Formula & Space group & Case & Method & Theoretical band gap [eV] & measured \\
\hline
MgSSeZn & #160 & under an applied pressure of 1 GPa & HISS & 3.24 & - \\
ordered PbGe$_{0.4}$Si$_{0.6}$ & #160 & - & HSE06 hybrid DFT & 0.00 & - \\
LiSnAs & R-3m & - & rev-vdW-DF2 & 0.00 & - \\
CaMgO$_{2}$ & #160 & under an applied pressure of 4 GPa & r2SCAN-L & 3.42 & - \\
lead pyroantimonate (Pb$_{2}$Sb$_{2}$O$_{7}$) & #74 & - & r2SCAN meta-GGA & 2.32 & - \\
Sc2RuZn2 & I4/mmm & - & HSE06 hybrid DFT & 0.00 & - \\
Mo$_{2}$SSe$_{2}$Te & #160 & - & HSE06+D3(BJ) & 0.83 & - \\
AlCNb$_{2}$ & #160 & - & HSE06 hybrid DFT & 0.00 & AlCNb2 (MAX phase): band gap = 0 eV (metallic, no gap) \\
Bi$_{4}$Rh$_{4}$SSe$_{3}$ & #146 & under uniaxial strain of +0.8% in the [11$\bar{2}$0] direction & HSE06 hybrid DFT & 0.79 & - \\
fergusonite lanthanum orthoniobate & #15 & -2% biaxial strain parallel to (010) & r2SCAN meta-GGA & 4.22 & LaNbO4 (C2/c): optical gap = 4.35 eV (from a fit that allows for excitons, at an unstated temperature, by diffuse reflectance, on a powder) \\
B$_{2}$BaC$_{2}$ & #140 & - & HSE06 hybrid DFT & 0.42 & - \\
AuMg$_{4}$ & #139 & - & HSE06 hybrid DFT & 0.00 & - \\
AgGaY$_{2}$ & #123 & using the Y$_{2}$CuGa cell parameters & HISS & 0.00 & - \\
Cl$_{6}$CsSrTl & #149 & - & evGW@r2SCAN & 6.06 & - \\
Ge$_{4}$SeSn$_{2}$Te$_{5}$ & #156 & - & r2SCAN meta-GGA & 0.53 & - \\
As$_{3}$BGa$_{3}$N & #8 & - & r2SCAN meta-GGA & 0.00 & - \\
Pt$_{5}$W & #189 & under an applied pressure of 4.5 GPa & DFT (PBEsol) & 0.00 & - \\
BeHgMgS$_{3}$ & #44 & - & DFT-LDA & 1.42 & - \\
zirconium disulphide (ZrS$_{2}$) & #186 & under uniaxial strain of +3% in the [11$\bar{2}$0] direction & HISS & 2.29 & unstrained ZrS2 (C6, P-3m1): band gap = 1.68 eV (indirect) \\
fluorite-type strontium dichloride & #225 & -3% biaxial strain parallel to (001) & GW (G0W0@PBE) & 7.59 & unstrained SrCl2 (Fm-3m): band gap = 7.5 eV \\
InNi$_{2}$ & #227 & - & N12-SX & 0.00 & - \\
AgHS & #39 & -1.5% biaxial strain parallel to (100) & LC-ωPBE & 7.96 & - \\
Al$_{3}$Fe$_{4}$Mn$_{2}$Sn$_{3}$ & #44 & - & HSE06 hybrid DFT & 0.00 & - \\
Al$_{3}$Au$_{4}$ & #139 & +1.8% [110]/[001] shear strain & HISS & 0.00 & - \\
ordered In0.5Ga0.25Al0.25P & Cm & - & evGW0@PBEsol & 1.90 & In0.5Ga0.25Al0.25P (alloy, F-43m): band gap = 2.25 eV (disordered alloy, at direct-indirect crossover composition) \\
Ba2BiSbO5 & P21 & - & DD-PBE0+SOC & 3.28 & - \\
BInN$_{2}$ & #115 & - & r2SCAN meta-GGA & 1.12 & - \\
Cl$_{2}$Cs$_{2}$F$_{4}$Pt & #139 & under uniaxial strain of +1% in the [001] direction & DFT-LDA & 1.87 & - \\
CrB-type niobium monoboride & - & -1.6% biaxial strain parallel to (001) & HSE06 hybrid DFT & 0.00 & unstrained NbB (B_f, Cmcm): band gap = 0 eV (a metal, no gap) \\
hexagonal diamond elemental silicon & #194 & +1.5% [1$\bar{1}$00]/[0001] shear strain & r2SCANh & 1.03 & unstrained Si (4-layer polytype, P63/mmc): band gap = 1.2 eV (optical transmission) \\
ordered Si$_{0.125}$Ge$_{0.875}$ & #115 & under uniaxial strain of -1% in the [110] direction & HSE06 hybrid DFT & 0.77 & - \\
Al$_{5}$PtZn & #123 & - & DFT (PBEsol) & 0.00 & - \\